First-principles data

At the DFT (r2SCAN) level, NaBaAs (P-62m) shows an atomic volume of 30.3 Å^3/atom.
At the DFT (r2SCAN) level, NiFe4 (R-3m, #166) shows a formation energy of -0.04 eV per atom.
At the DFT (r2SCAN) level, Pt5AgSi (P4/mmm) shows an atomic volume of 15.6 Å^3/atom.
Experimentally, Al2Si2O7 (metakaolinite) has a density of 2.6 g/cm³ (298 K). According to DFT (r2SCAN), Al2Si2O7 (C2/c, #15) has a mass density of 3.19 g/cm3, a decomposition energy ΔE_d (compound minus competing phases) of 8 meV per atom and an atomization energy per atom of 6.46 eV per atom.
Experiment gives CrCaP2O7 (P-1) a volume of 11.85 Å³/atom (diffraction). According to hybrid DFT (HSE06), CrCaP2O7 (P-1, #2) has an atomic volume of 12.4 Å^3/atom.
At the DFT (r2SCAN) level, Be8Na6O11 (P-1, #2) shows a formation energy of -2.43 eV per atom.
At the r2SCAN+D4 level, the (11-2) surface of C2F6 (C2/m) shows a surface energy σ of 0.07 J/m^2.
In the lab, B4C (R-3m) shows a shear modulus of 188 GPa (ceramic, hot-pressed, 99.6% dense, resonance frequency) and a Young's modulus of 441 GPa (298 K). At the DFT (r2SCAN) level, B4C (Cm) shows a modulus of rigidity of 212 GPa and a tensile modulus of 495 GPa.
In the lab, CoMnSi (Pnma) shows an ordered moment of 2.6 μB (for Mn, 4.2 K, neutron diffraction). According to DFT (r2SCAN), orthorhombic CoMnSi (Pnma, #62) has a maximum on-site magnetic moment of 3.37 μ_B, a saturation magnetisation μ_0M_s of 1.28 T, an abs((N_↑ − N_↓)/(N_↑ + N_↓)) at E_F of 5 % and an energy change from FM to the most stable non-FM ordering of 78 meV per magnetic atom.
In experiments on Cd0.2Zn0.8Se (alloy, zincblende, F-43m), the band gap is 2.37 eV (film, 300 K, spectroscopic ellipsometry). At the HSE06+D3 level, ordered Cd0.2Zn0.8Se (I-4m2, #119) shows a theoretical direct band gap of 2.22 eV, a theoretical band-gap energy (incl. SOC) of 2.09 eV, a mass density of 5.49 g/cm3 and a decomposition energy ΔE_d (compound minus competing phases) of 8 meV per atom.
At the DFT (r2SCAN) level, Sr2CaO3 (Fddd) shows an atomic volume of 16.0 Å^3/atom.
According to diffusion Monte Carlo on cohesion (with LDA's fixed nodes, against r2SCAN), B3 BeTe has a DMC correction to the cohesive energy of -0.10 eV per atom.
According to DFT (r2SCAN), Ga3YN4 (Cm, #8) has a mass density of 5.66 g/cm3, a decomposition energy ΔE_d (compound minus competing phases) of 220 meV per atom and an atomization energy per atom of 4.73 eV per atom.
At the r2SCAN+rVV10 level, ZnInAsTe (R3m) shows a K_0 of 56 GPa.
Experiment gives NdTe (Fm-3m) a volume of 30.69 Å³/atom (diffraction). At the DFT (r2SCAN) level, NdTe (Fm-3m, #225) (spin polarisation off) shows an atomic volume of 32.1 Å^3/atom.
According to DFT (r2SCAN), MnW (Pm-3m, #221) has a K_0 of 205 GPa.
In experiments on GaCuSeS (I-42d), the band gap is 2.08 eV (experimental value quoted from Samanta). At the hybrid DFT (HSE06) level, GaCuSeS (Cc, #9) shows a theoretical E_g of 1.74 eV.
At the r2SCAN+U level, CoNiPr2O6 (P2_1/c, #14) (remark: 4f moments left out) shows a maximum on-site magnetic moment of 1.54 μ_B, a saturation magnetisation μ_0M_s of 0.308 T and an energy change from FM to the most stable non-FM ordering of 47 meV per magnetic atom.
According to r2SCAN, harmonic, B1 LuTe has a frequency of the lowest-lying optic mode at the Brillouin-zone centre (r²SCAN, imaginary taken as negative) of 146 cm⁻¹, a highest Γ-point phonon frequency without LO-TO splitting (r2SCAN) of 146 cm⁻¹, a lowest wavenumber of the cell-doubling phonons calculated with r2SCAN (negative if imaginary) of -30 cm⁻¹, a largest-magnitude imaginary frequency in the r2SCAN phonon spectrum (shown as negative, 0 if none) of -30 cm⁻¹ and an upper limit of the r2SCAN phonon spectrum of 153 cm⁻¹.
According to DFT (r2SCAN), O3-TiNaO2 (R-3m, #166) (remark: the magnetic order is undecided) has a net magnetization of 0.25 μ_B/atom.
Experiment gives BCl3 (hexagonal, P63) a density of 1.8 g/cm³ (calculated from unit cell). At the rev-vdW-DF2 level, BCl3 (P63/m) shows a mass density of 1.92 g/cm3 and a decomposition energy ΔE_d (compound minus competing phases) of -385 meV per atom.
At the DFT (r2SCAN) level, Ga5Pu (I4/mmm, #139) shows a theoretical E_g of 0.00 eV.
According to DFT (r2SCAN), Ga2Mn3Tm3Si (P-62m, #189) (remark: 4f moments left out) has a net magnetization of 0.00 μ_B/atom.
In experiments on SrCl2 (Fm-3m), the shear modulus is 14.41 GPa (fluorite, single crystal, 298 K, isotropic Hill average from single-crystal elastic constants, Brillouin scattering). At the DFT (r2SCAN) level, fluorite-type SrCl2 (Fm-3m) shows a modulus of rigidity of 15.1 GPa and a tensile modulus of 40 GPa.
At the hybrid DFT (HSE06) level, V2HfO6 (Pbcn, #60) shows a theoretical direct band gap of 2.21 eV, a mass density of 6.84 g/cm3 and a decomposition energy ΔE_d (compound minus competing phases) of 30 meV per atom.
In experiments on Mg2CaSb2 (P-3m1), the density is 3.95 g/cm³ (Al2CaSi2 type, direct density measurement). At the DFT (r2SCAN) level, Mg2CaSb2 (P-3m1, #164) shows a mass density of 3.88 g/cm3, a decomposition energy ΔE_d (compound minus competing phases) of -98 meV per atom and an atomization energy per atom of 3.01 eV per atom.
According to r2SCAN+rVV10, RuNdSi3 (I4mm, #107) (remark: 4f moments left out) has a net magnetization of 0.00 μ_B/atom.
According to DFT (r2SCAN), Cr5B3 (I4/mcm, #140) has a modulus of rigidity of 215.8 GPa and a tensile modulus of 526 GPa.
According to r2SCAN+rVV10, Cd8Te7S (P-42m) has a formation energy of -0.54 eV per atom.
At the AFQMC on cohesion (against r2SCAN) level, BeAg2SiSe4 (I-4, #82) shows a cohesive energy correction ΔE_coh from AFQMC of 0.05 eV per atom.
At the DFT (r2SCAN) level, 3R-CuYO2 shows a mass density of 5.00 g/cm3, a decomposition energy ΔE_d (compound minus competing phases) of 21 meV per atom and an atomization energy per atom of 6.00 eV per atom.
According to r2SCAN+rVV10, Ca2CN2I2 (C2/m, #12) has an atomic volume of 25.3 Å^3/atom.